First-principles data

Pt3CoGeSi3 in Pm was studied in optB88-vdW (remark: doubtful: it includes the strain energy of another functional's geometry), where its energy of formation equals -0.52 eV per atom. Measurements on GeO2 (amorphous) find a formation enthalpy of -540 kJ/mol, or -1.87 eV/atom. Within PBE, beta-quartz germanium(IV) oxide (remark: doubtful: it includes the strain energy of another functional's geometry) is found to have an energy of formation of -1.48 eV per atom. InAl5As2Sb4 in P3m1 was studied in r2SCAN, where its volume equals 28.2 Å³ per atom. Within PBE, Sr2NbInO6 in Fm-3m (at 1.5 gigapascals) is found to have a lattice constant a of 8.222 Å, a density of 5.723 g/cm³, a mean distance to the nearest neighbour of 2.179 Å, a shortest distance from O to its first shell of neighbours of 1.978 Å, a longest distance from O to its first shell of neighbours of 2.133 Å and a change in volume of -1.001 %. In experiments on TiN (Fm-3m), the C44 is 170 GPa (cubic), the Poisson's ratio is 0.222 (ceramic, hot isostatically pressed at 180 MPa, about 99.3% dense, vibrating discs), the longitudinal speed of sound is 9.4 km/s (Brillouin scattering), the transverse speed of sound is 5.72 km/s (Brillouin scattering) and the Debye temperature is 636 K (B1, calorimetric, computed per mole of metal atoms only, low-temperature specific heat). rocksalt titanium(III) nitride in Fm-3m was studied in PBEsol, where its elastic constant C44 equals 165.5 GPa, its Poisson's ratio (Hill average) equals 0.230, its longitudinal speed of sound in a polycrystal equals 10.09 km/s, its transverse speed of sound in a polycrystal equals 5.979 km/s and its elastic Debye temperature equals 935.2 K. Within PBEsol, a sheet of GeBiGaTe4 is found to have a mean distance to the nearest neighbour of 2.867 Å, a height between the outermost atoms of 10.66 Å, a lattice constant a of 4.122 Å and a mean distance from the Ga site to its 6 nearest neighbours of 2.858 Å. Within r2SCAN, Ba2YInSe5 in Cmc21 is found to have a longest distance from Se to its first shell of neighbours of 2.959 Å. NbAl5 in P-3m1 was studied in r2SCAN, where its density of states within about 0.4 eV of the Fermi level equals 0.444 states/eV per atom. When BaZrO3 (Pm-3m) is measured, the band gap is 5.3 eV (cubic perovskite). Within LAK, cubic barium zirconium oxide in Pm-3m is found to have a calculated band gap of 3.87 eV. In the lab, unstrained In2S3 (R-3c) shows a volume of 21.83 Å³/atom (diffraction). Within LDA, In2S3 (diindium trisulfide) in R-3m ((0001) biaxial strain, ε = -1.5%) is found to have a volume of 20.9 Å³ per atom. Within PBE, LiBiHf2O6 in I-42m is found to have a mean electron mass of 0.44 electron masses. Zr2WMoN4 in Cm was studied in PET-OMAD-S (machine-learned potential), where its energy of formation equals -1.04 eV per atom. Fe3NiB4 in Pm was studied in PET-OMat-S (machine-learned potential), where its lowest optical phonon at the zone centre (negative if imaginary) equals 193.3 cm⁻¹. A freestanding sheet of YCl3 (yttrium trichloride) (under an in-plane biaxial strain of -0.75%) was studied in HSE06@PBE, where its electron affinity equals 2.68 eV. HfWO4 in P4/mmm was studied in PBEsol, where its density of states within about 0.2 eV of the Fermi level equals 0.680 states/eV per atom. Within PBE, a freestanding sheet of WMoTe4 is found to have an ionization potential of 4.68 eV.